First-principles data

La2MgTiO6 (P21/c); rVV10; lattice constant a 5.610 Å; lattice constant b 5.653 Å; lattice constant c 9.716 Å; cell angle β 125.19 degrees; vs experiment: a = 5.564 Å (powder XRD, on the paper's own axes)
La4Ni3O10 (Cmce); HSEsol; lattice constant a 5.350 Å; lattice constant b 27.574 Å; lattice constant c 5.440 Å; vs experiment: a = 5.413, b = 27.96, c = 5.462 Å (diffraction, on the paper's own axes)